Calculated properties

Q: What does HSE06 give for TiOBr2 (P4/mmm)?
A: The computed smallest direct gap is 1.649 eV.

Q: What does HSE06 give for FeMgCaH6 (F-43m)?
A: The computed smallest direct gap is 4.072 eV.

Task: estimate the HSE06 result for NbScP2Br2 (Pm).
Answer: computed smallest direct gap 1.473 eV

Task: estimate the PBE0 result for In3P2As (Pmm2) (biaxial ε_∥ = +2%, (001) plane).
Answer: computed smallest direct gap 1.428 eV

Q: What does HSE06@PBE give for mercury indium sulfide (I-4) (at 2 GPa)?
A: The computed smallest direct gap is 1.954 eV.
In the lab, HgIn2S4 (Fd-3m) at ambient pressure shows a smallest direct gap of 1.75 eV (optical reflection).

Q: What does GW (G0W0@PBE) give for cubic sodium tantalate (Pm-3m) (uniaxial strain ε = -3% along [001])?
A: The computed smallest direct gap is 4.263 eV.
As measured, unstrained NaTaO3 (orthorhombic perovskite, Pnma) has a band gap of 4.0 eV.

Q: What does GW (G0W0@PBE) give for tetragonal perovskite barium titanate (uniaxial strain ε = +2.4% along [110])?
A: The computed smallest direct gap is 3.429 eV.
When unstrained BaTiO3 (P4mm) is measured, the smallest direct gap is 3.05 eV (298 K, optical absorption).

Q: What does PBE0@PBE give for W3MoSSe7 (P3m1) (-1% biaxial strain in the (0001) plane)?
A: The computed smallest direct gap is 2.547 eV.

Q: What does PBE give for AlIn2P3 (P3m1) (in the unit cell of In2AlAs3)?
A: The computed smallest direct gap is 0.400 eV.

Task: estimate the PBE result for Ti2CaBaO6 (P4/mmm).
Answer: computed smallest direct gap 2.020 eV

Q: What does LAK give for SnTi2CdO6 (R3) (strained +5.4% in shear between [0001] and [11-20])?
A: The computed smallest direct gap is 2.096 eV.

Task: estimate the r²SCAN+rVV10 result for Mg3SSeTe (P3m1) (uniaxial ε_[11-20] = +1%, ε_⊥ = 0).
Answer: computed smallest direct gap 1.898 eV

Q: What does GW (G0W0@PBEsol) give for anatase titanium dioxide (I4_1/amd) (biaxial ε_∥ = +3%, (100) plane)?
A: The computed smallest direct gap is 4.000 eV.
Measurements on unstrained TiO2 (anatase, I41/amd) find a smallest direct gap of 3.5 eV.

Task: estimate the PBE0@PBE result for chalcopyrite magnesium germanium arsenide (in the unit cell of CdGeAs2).
Answer: computed smallest direct gap 1.881 eV

Q: What does GLLB-SC give for FeTeSe (Pmn2_1) ((001) plane strained biaxially by +2%, remaining dimensions unchanged)?
A: The computed smallest direct gap is 1.056 eV.

Task: estimate the HSE06@PBE result for sodium thioarsenate (P-42_1c) (biaxial ε_∥ = -2.4%, (100) plane).
Answer: computed smallest direct gap 2.433 eV

Q: What does GW (G0W0@PBE) give for WSeTe (P63mc) (-2.25% biaxial strain in the (0001) plane)?
A: The computed smallest direct gap is 1.599 eV.

Q: What does PBE give for VTa3O10 (Amm2) (biaxial ε_∥ = +2.25%, (100) plane)?
A: The computed smallest direct gap is 1.710 eV.

Q: What does PBEsol give for an isolated sheet of GaIn5S6 (in the unit cell of In5GaSe6)?
A: The computed smallest direct gap is 1.342 eV.

Task: estimate the rev-vdW-DF2 result for MoWSe2Te2 (P3m1).
Answer: computed smallest direct gap 1.123 eV

Task: estimate the HSE06 result for cesium magnesium iodide (P6_3/mmc).
Answer: computed smallest direct gap 4.278 eV
Experiment gives it a band gap of 4.8 eV (CsNiCl3 type, approximate value).

Q: What does r²SCAN give for ordered RuGe0.5Si0.5 (P2_1)?
A: The computed smallest direct gap is 0.373 eV.
Measurements on RuGe0.5Si0.5 (alloy, P213) find a band gap of 0.2 eV (electrical transport).

Q: What does PBE0@PBE give for carbon (Fd-3m)?
A: The computed smallest direct gap is 7.641 eV.
When it is measured, the smallest direct gap is 7.3 eV (diamond).

Q: What does RPBE give for an isolated sheet of InYSe2Cl2?
A: The computed smallest direct gap is 2.533 eV.

Q: What does HSE06@PBE give for ordered In0.5Ga0.5Se (R3m)?
A: The computed smallest direct gap is 0.988 eV.

Q: What does r²SCAN give for Lu2TaPO8 (Cm)?
A: The computed smallest direct gap is 3.795 eV.

Q: What does PBEsol0 give for Sc2Ge2Te5 (P-3m1) (uniaxial strain ε = +0.5% along [1-100])?
A: The computed smallest direct gap is 1.681 eV.

Q: What does PBEsol give for Al2GaPAs2 (P3m1) (at 1.5 GPa)?
A: The computed smallest direct gap is 1.466 eV.

Q: What does HSE06 give for ScCsRb2F6 (I4/m) (biaxial ε_∥ = -2.4%, (110) plane)?
A: The computed smallest direct gap is 8.403 eV.

Q: What does HSEsol give for ordered Si0.5Ge0.5O2 (Cmmm)?
A: The computed smallest direct gap is 5.068 eV.

Task: estimate the r²SCAN result for rhombohedral bismuth ferrite (R3c) (at 6 GPa).
Answer: computed smallest direct gap 1.865 eV

Task: estimate the r²SCAN result for a sheet of BaBrI.
Answer: computed smallest direct gap 5.148 eV